We ran r2SCAN+U+rVV10 on NiHfCl6 (P-31c) (at 300 K) and found that its lattice thermal conductivity (a) is 2.9 W/(m K), its lattice thermal conductivity (b) is 2.9 W/(m K) and its lattice thermal conductivity (c) is 0.76 W/(m K). When SrGe2O5 (#64) (evaluated at temperature T = 600 K) is calculated with r²SCAN, the lattice thermal conductivity is 1.8 W/(m K), the isotopically pure lattice thermal conductivity is 1.9 W/(m K), the lattice thermal conductivity in 100 nm grains is 1.7 W/(m K), the lattice thermal diffusivity is 0.56 mm²/s, the isochoric heat capacity is 3.31 MJ/(m³ K) and the heat capacity weighted anharmonic linewidth percent of frequency is 5.9. When In2S3 (#148) (evaluated at temperature T = 300 K) is calculated with r²SCAN, the lattice thermal conductivity (a) is 2.3 W/(m K), the lattice thermal conductivity (b) is 2.3 W/(m K) and the lattice thermal conductivity (c) is 1.8 W/(m K). We ran r2SCAN+rVV10 on LaEuI4 (C2/c) (at 300 K) and found that its lattice thermal conductivity is 0.73 W/(m K), its isotopically pure lattice thermal conductivity is 0.73 W/(m K), its lattice thermal conductivity in 100 nm grains is 0.61 W/(m K), its lattice thermal diffusivity is 0.68 mm²/s, its isochoric heat capacity is 1.07 MJ/(m³ K) and its heat capacity weighted anharmonic linewidth percent of frequency is 2.9. We ran r²SCAN on Pd2Sc2O7 (Fd-3m) (at 300 K) and found that its lattice thermal conductivity is 13 W/(m K), its isotopically pure lattice thermal conductivity is 13 W/(m K), its lattice thermal conductivity in 100 nm grains is 6.2 W/(m K), its lattice thermal diffusivity is 4.7 mm²/s, its isochoric heat capacity is 2.83 MJ/(m³ K) and its heat capacity weighted anharmonic linewidth percent of frequency is 2.1. When Li2PtO3 (C2/m) (at 300 K) is calculated with r²SCAN, the lattice thermal conductivity is 4.3 W/(m K), the isotopically pure lattice thermal conductivity is 4.3 W/(m K), the lattice thermal conductivity in 100 nm grains is 3.2 W/(m K), the lattice thermal diffusivity is 1.3 mm²/s, the isochoric heat capacity is 3.41 MJ/(m³ K) and the heat capacity weighted anharmonic linewidth percent of frequency is 5.1. When SnZnAs2 (#115) (evaluated at temperature T = 300 K) is calculated with r2SCAN+rVV10, the lattice thermal conductivity is 21 W/(m K), the isotopically pure lattice thermal conductivity is 22 W/(m K), the lattice thermal conductivity in 100 nm grains is 8.2 W/(m K), the lattice thermal diffusivity is 14 mm²/s, the isochoric heat capacity is 1.57 MJ/(m³ K) and the heat capacity weighted anharmonic linewidth percent of frequency is 1.1. As measured, SnZnAs2 (I-42d) has a thermal conductivity of 5.6 W/(m K) (polycrystal, 300 K, flash thermal diffusivity). When Cs2UO4 (I4/mmm) (at 300 K) is calculated with r²SCAN, the lattice thermal conductivity (a) is 5.1 W/(m K), the lattice thermal conductivity (b) is 5.1 W/(m K) and the lattice thermal conductivity (c) is 1.3 W/(m K).